* β′-CuZn, -0.75% biaxial strain in the (111) plane: WC V/N 12 Å3/atom [experiment: unstrained CuZn (Pm-3m): volume = 12.77 Å³/atom (diffraction)]
* BaAg2InSe4 (I-42m, No. 121): PBEsol frequency of the lowest Γ-point optical mode (negative values denote imaginary frequencies) 21.28 cm⁻¹
* Ba2Fe2OSe2Cl2 (I4/mmm, No. 139): PBEsol enthalpy of formation -1.4 eV atom⁻¹
* ordered In0.5Al0.5As (P3m1, No. 156), -1% biaxial strain in the (11-20) plane: LAK V/N 26 Å3/atom
* Ge2H7N3O2 (P-1, No. 2): r2SCAN+D3(BJ) enthalpy of formation -0.1 eV atom⁻¹
* Co2Ga3 (P-3m1, No. 164): MS2 DOS near EF (about ±0.2 eV) 0.830 states/eV per atom
* TbTlS2 (R-3m, No. 166): MACE-MPA-0 (machine-learned potential) enthalpy of formation -1.5 eV atom⁻¹
* hexagonal iron monogermanide (P6/mmm, No. 191), +2.4% uniaxial strain along [11-20]: PBEsol average lateral strain -0.761 %
* YTiGe (P4/nmm, No. 129): optB88-vdW DOS near EF (about ±0.2 eV) 1.052 states/eV per atom
* CuCNS (P63mc), -1.6% uniaxial strain along [1-100]: PET-OMat-S (machine-learned potential) V/N 17 Å3/atom [experiment: unstrained CuCNS (Pbca): volume = 16.53 Å³/atom (diffraction)]
* Tl2AgSb (Amm2, No. 38), at 0.5 GPa: r2SCAN lattice constant a 4.757 Å, lattice parameter b 5.931 Å, c lattice constant 8.143 Å, D_calc 9.228 g/cm3, mean distance to the closest neighbouring atom 2.883 Å, minimum first-shell coordination distance d_min of Sb 2.752 Å
* TiPtSe4 (P2/m), at 1.5 GPa: LDA DOS near EF (about ±0.2 eV) 0.359 states/eV per atom